Computed values

cubic TiO2 (Fm-3m, no. 225) | HSE06 hybrid DFT | calculated direct gap E_g,dir: 3.247 eV [experiment: TiO2 (anatase, I41/amd): smallest direct gap 3.5 eV]
WMoO6 (P4mm), +0.8% uniaxial strain along [100] | HSEsol | calculated direct gap E_g,dir: 1.131 eV
Zn5Se4Te (I-4m2) | HSE06 hybrid DFT | calculated direct gap E_g,dir: 1.952 eV
trigonal MgGeN2 (P3m1, no. 156), under biaxial strain of +1.6% in the (0001) plane | DFT-LDA (remark: doubtful: the gap is so narrow that the bands may be crossed or inverted) | calculated direct gap E_g,dir: 0.072 eV [experiment: MgGeN2 (Pna21): band gap 4.28 eV (film, optical transmittance)]
ordered SnS0.5Se0.5, isolated sheet | HSE06@PBE | calculated direct gap E_g,dir: 1.672 eV
ZnCdGaAl3O8 (R3m) | HSE06@PBE | calculated direct gap E_g,dir: 4.559 eV
monoclinic ordered Ga0.5Al0.5N (Pm, no. 6), under biaxial strain of +0.75% in the (100) plane | HSE06@PBE | calculated direct gap E_g,dir: 3.413 eV
orthorhombic Ba2ZrTiO6 (barium zirconium titanium oxide) (Amm2, no. 38), under biaxial strain of +1.5% in the (001) plane | HSE06 hybrid DFT | calculated direct gap E_g,dir: 4.628 eV
tetragonal InB2AlN4 (P-4m2, no. 115) | DFT (PBEsol) | calculated direct gap E_g,dir: 1.804 eV
Ga2PAs (Cm), +1.6% uniaxial strain along [001], other dimensions held | GW (G₀W₀@PBEsol) | calculated direct gap E_g,dir: 1.557 eV [experiment: GaP0.5As0.5 (alloy, F-43m): smallest direct gap 2.04 eV (polycrystal, 1e+17 carriers per cm³, 300 K, electroreflectance)]
triclinic ZrSn2Si3O12 (P1, no. 1) | DFT (PBE) | calculated direct gap E_g,dir: 2.565 eV
LuYGa2O6 (P4/mmm) | r2SCAN meta-GGA | calculated direct gap E_g,dir: 3.501 eV
zinc-blende GaAs (F-43m) | GW (G₀W₀@PBE) | calculated direct gap E_g,dir: 0.981 eV [experiment: band gap 1.43 eV (sphalerite, at Γ)]
orthorhombic tridymite (SiO2) (C2221), +1% biaxial strain in the (001) plane | HSE06@PBE | calculated direct gap E_g,dir: 7.380 eV [experiment: unstrained SiO2 (P42/mnm): optical gap 8.75 eV (single crystal, 290 K, optical absorption threshold)]
K2TaNbO6 (Fm-3m) | vdW-DF | calculated direct gap E_g,dir: 1.769 eV
monoclinic InAlO3 (indium aluminum oxide) (Cm, no. 8) | HSE06@PBE | calculated direct gap E_g,dir: 3.794 eV
cubic ZrSiO4 (F-43m, no. 216) | B3LYP | calculated direct gap E_g,dir: 6.648 eV
Ti3GeO8 (P2/m) | SCAN | calculated direct gap E_g,dir: 1.965 eV
trigonal ordered Ge0.2Si0.8C (P3m1, no. 156) | PBE0 | calculated direct gap E_g,dir: 4.544 eV
rhombohedral NaAsF4 (R-3m, no. 166) | HSE06@PBE | calculated direct gap E_g,dir: 5.366 eV
hexagonal Na3Ba3BiP2 (sodium barium bismuth phosphide) (P-6, no. 174), sheared by +3.6% between the [0001] and [11-20] axes | HSE06@PBE | calculated direct gap E_g,dir: 1.113 eV
rhombohedral B2NP (R3m, no. 160) | r2SCAN meta-GGA | calculated direct gap E_g,dir: 1.575 eV
monoclinic AlB3N4 (C2/m, no. 12), under 6 GPa pressure | GFN1-xTB (tight binding) | calculated direct gap E_g,dir: 1.399 eV
orthorhombic NaZnHBr2 (Pmmm, no. 47) | DFT (PBEsol) | calculated direct gap E_g,dir: 2.352 eV
trigonal ZnSiN2 (P3m1, no. 156), [0001] axis strained uniaxially by +1% | DFT (PBE) | calculated direct gap E_g,dir: 0.662 eV
orthorhombic Al3B5N8 (Pmm2, no. 25), under 4.5 GPa pressure | DFT-LDA | calculated direct gap E_g,dir: 2.862 eV
tetragonal HgInGaTe4 (mercury indium gallium telluride) (I-4, no. 82), under biaxial strain of +1.5% in the (001) plane | r2SCAN meta-GGA | calculated direct gap E_g,dir: 1.018 eV
argutite (GeO2), relaxed from the rutile structure | PBE+D3 | calculated direct gap E_g,dir: 1.385 eV [experiment: band gap 4.6 eV (rutile)]
tetragonal K2TaSbO6 (P4/mmm, no. 123), under 4 GPa pressure | HSE06@PBE | calculated direct gap E_g,dir: 3.301 eV
monoclinic InGaO3 (indium gallium oxide) (Cm, no. 8), [010] axis strained uniaxially by +2% | HSEsol | calculated direct gap E_g,dir: 2.847 eV [experiment: unstrained InGaO3 (β-Ga2O3 type, C2/m): band gap 3.3 eV (approximate)]
InGaSSe, isolated sheet, ε = +2% along the shortest lattice translation, zero transverse strain | HSE03 | calculated direct gap E_g,dir: 1.945 eV
C (Fd-3m) | r2SCAN meta-GGA | calculated direct gap E_g,dir: 5.830 eV [experiment: smallest direct gap 7.3 eV (diamond, Γ25'v to Γ15c)]